Simulation summary

* ordered Sr$_{0.5}$Ca$_{0.5}$MgCu$_{2}$ [P4/mmm], [100] axis strained uniaxially by +2%: DFT (r2SCAN) computed bandgap 0.00 eV
* Ca$_{2}$ZnO$_{3}$ [Immm]: TM atomic volume 12.5 Å³ per atom
* C4H8N2O3 [P21], at 1 GPa: DSH computed bandgap 8.52 eV [experiment: C4H8N2O3 (P21) at ambient pressure: optical gap 4.95 eV (powder, 300 K, optical absorption onset)]
* V$_{2}$FePd$_{5}$ [P-4m2]: MACE-MPA-0 (machine-learned potential) formation energy per atom -0.20 eV per atom
* SnGeTe3 [P-31m]: r²SCAN+rVV10 formation energy per atom -0.16 eV per atom
* Au7Ag2In2 [Immm]: MACE-MPA-0 (machine-learned potential) formation energy per atom -0.11 eV per atom
* Mg$_{2}$Ta$_{2}$O$_{7}$ [C2/m], [100] axis strained uniaxially by -1%: DFT-PBEsol strong optical absorption onset E$_{onset}$ at 10 μm⁻¹ 4.518 eV, reflectivity R(λ = 589 nm) 11.86 %, real refractive index (589 nm) 2.050, k (589 nm) 0.000, real refractive index (193 nm) 2.430, k (193 nm) 0.739
* Sc$_{2}$CoIn [P4/mmm]: DFT (LDA) (remark: doubtful) total magnetic moment per atom 0.00 μ_B/atom
* HfZrTiVS$_{8}$ [P2/m]: r²SCAN+rVV10 mass per unit volume 4.220 g/cc, mean nearest-neighbour (NN) spacing 2.444 Å, unit-cell parameter a 6.077 Å, length of lattice vector b 3.508 Å, unit-cell parameter c 11.54 Å, conventional-cell β 90.02 deg
* C$_{10}$H$_{4}$Br$_{2}$N$_{4}$S$_{4}$ [P2$_{1}$/c], at 4 gigapascals: HSE06+D3(BJ) computed smallest direct gap 1.890 eV
* LaCuSb$_{2}$O$_{7}$Cl [P4/mmm], at 6 gigapascals: PBEsol+DMFT max. long-lived d moment (PM state) 0.863 μB, largest instantaneous d-shell magnetic moment 0.945 μB
* TiCuAg [P6/mmm]: DFT (LDA) (remark: doubtful: it includes the strain energy of another functional's geometry) formation energy per atom 0.04 eV per atom
* ordered GaTe$_{0.5}$S$_{0.5}$ [P-6m2], 0% unlike-species pairs, P3m1 ordering: HSE06+D3 (remark: doubtful: a label or description may not fit the structure that was computed) computed bandgap 1.25 eV
* FeCo$_{2}$Pd [P3m1]: hybrid DFT (HSE06) (remark: doubtful: it includes the strain energy of another functional's geometry) formation energy per atom 0.00 eV per atom
* MgSc$_{5}$Mn$_{3}$Ni$_{3}$ [Imm2]: HISS density of states N(E) averaged over approximately E$_{F}$ ± 0.4 eV 0.251 states/eV per atom, spin polarization near the Fermi level 82.19 %, highest spin magnetic moment among all atomic sites 4.241 μB
* BaTi$_{2}$PbO$_{6}$ [P4/mmm]: hybrid DFT (HSE06) computed bandgap 3.13 eV